Calculated properties

* Lu2Pd2In (space group P4/mbm): DFT (PBEsol) cell volume per atom 20.3 Å3/atom
* stishovite (SiO2) (space group P4_2/mnm): DFT (LDA) cell volume per atom 7.7 Å3/atom; vs experimental value: volume 7.77 Å³/atom (300 K, diffraction)
* ordered Sc0.75In0.25N (space group Cmmm): DFT (PBE) cell volume per atom 11.9 Å3/atom
* In3NAs2 (space group Imm2): PET-OMAD-S (machine-learned potential) cell volume per atom 23.3 Å3/atom
* W: EAM (force field) cell volume per atom 15.9 Å3/atom; vs experimental value: volume 15.85 Å³/atom (diffraction)
* Sr2TiSnO6 (space group I4/m): DFT (r2SCAN) cell volume per atom 12.6 Å3/atom
* Mo3WS4Se4 (space group R3m): PBE+D3(BJ) cell volume per atom 18.3 Å3/atom
* La8O4SeS7 (space group Pm): DFT (PBEsol) cell volume per atom 22.3 Å3/atom
* CdHgSTe (space group R3m): Stillinger-Weber (force field) cell volume per atom 29.1 Å3/atom
* NaLiAl2S4 (space group P3m1): PET-MAD-S 1.6 (machine-learned potential) cell volume per atom 21.5 Å3/atom
* Mg2GeSiN4 (space group Pc): DFT (PBE) cell volume per atom 11.4 Å3/atom
* TiO2 (space group P3_121): DFT (PBE) cell volume per atom 20.1 Å3/atom; vs experimental value: TiO2 (P42/mnm): volume 10.40 Å³/atom (diffraction)
* CdSnSi2O6 (space group C2/c): DFT (r2SCAN) cell volume per atom 12.9 Å3/atom
* Ru2Pt (space group Immm): DFT (PBEsol) cell volume per atom 13.9 Å3/atom
* In2S2Se (space group C2): rev-vdW-DF2 cell volume per atom 24.1 Å3/atom
* GaH3 (space group Fd-3m): AM05 cell volume per atom 12.6 Å3/atom
* AlAs: DFT (PBE) cell volume per atom 23.6 Å3/atom; vs experimental value: volume 22.67 Å³/atom (diffraction)
* TaPtAl2 (space group Pmc2_1): PET-OMat-S (machine-learned potential) cell volume per atom 16.1 Å3/atom
* Ta4VC5 (space group Immm): PET-OMat-S (machine-learned potential) cell volume per atom 10.9 Å3/atom
* CaFCl (space group P63/mmc): SevenNet-l3i5 (machine-learned potential) cell volume per atom 18.7 Å3/atom; vs experimental value: CaFCl (P4/nmm): volume 17.23 Å³/atom (diffraction)
* YScIn2N4 (space group C2/m): PET-OMAD-S (machine-learned potential) cell volume per atom 12.6 Å3/atom
* In2GaSb3 (space group Imm2): PET-MAD-S 1.6 (machine-learned potential) cell volume per atom 32.9 Å3/atom
* B4N3P (space group Cm): DFT (r2SCAN) cell volume per atom 7.3 Å3/atom
* zinc-blende CdSe (space group F-43m): MACE-MPA-0 (machine-learned potential) cell volume per atom 30.3 Å3/atom; vs experimental value: CdSe (P63mc): volume 28.05 Å³/atom (diffraction)